Calculated properties

r²SCAN run on Cd6FeO8 in I4/mmm (remark: the magnetic order is undecided) finished: largest atomic magnetic moment = 3.16 Bohr magnetons, magnetisation μ_0M = 0.00 T, energetic preference for ferromagnetism over the lowest-lying alternative ordering = 0.0 meV per magnetic atom
HSE run on clinopyroxene SrMnGe2O6 finished: largest atomic magnetic moment = 4.26 Bohr magnetons, magnetisation μ_0M = 0.00 T, energetic preference for ferromagnetism over the lowest-lying alternative ordering = -4 meV per magnetic atom
r²SCAN run on ErCoSi in Pnma (remark: 4f moments left out) finished: largest atomic magnetic moment = 0.98 Bohr magnetons, magnetisation μ_0M = 0.00 T, abs((N_↑ − N_↓)/(N_↑ + N_↓)) at E_F = 0.00 %, energetic preference for ferromagnetism over the lowest-lying alternative ordering = -30 meV per magnetic atom
r²SCAN run on CaMnRuGe2 in I-4m2 finished: largest atomic magnetic moment = 3.37 Bohr magnetons, magnetisation μ_0M = 0.40 T, abs((N_↑ − N_↓)/(N_↑ + N_↓)) at E_F = 22 %, energetic preference for ferromagnetism over the lowest-lying alternative ordering = 28 meV per magnetic atom
r²SCAN run on Ba24RuV7O40 in Imm2 (remark: the magnetic order is undecided) finished: largest atomic magnetic moment = 0.69 Bohr magnetons, magnetisation μ_0M = 0.05 T, abs((N_↑ − N_↓)/(N_↑ + N_↓)) at E_F = 99 %, energetic preference for ferromagnetism over the lowest-lying alternative ordering = 0.0 meV per magnetic atom
r²SCAN run on Ba2CoO4 in P2_1/c finished: largest atomic magnetic moment = 2.90 Bohr magnetons, magnetisation μ_0M = 0.00 T, energetic preference for ferromagnetism over the lowest-lying alternative ordering = -12 meV per magnetic atom [observed: ordered moment = 2.69 μB (monoclinic, single crystal, for Co, 5 K, single-crystal neutron diffraction)]
r2SCAN+U run on Mn3Ga2O8 in C2/m finished: largest atomic magnetic moment = 3.29 Bohr magnetons, magnetisation μ_0M = 0.00 T, energetic preference for ferromagnetism over the lowest-lying alternative ordering = -17 meV per magnetic atom
r²SCAN run on Li2RhO3 in C2/m (remark: the magnetic order is undecided) finished: largest atomic magnetic moment = 0.55 Bohr magnetons, magnetisation μ_0M = 0.22 T, abs((N_↑ − N_↓)/(N_↑ + N_↓)) at E_F = 100 %, energetic preference for ferromagnetism over the lowest-lying alternative ordering = 3 meV per magnetic atom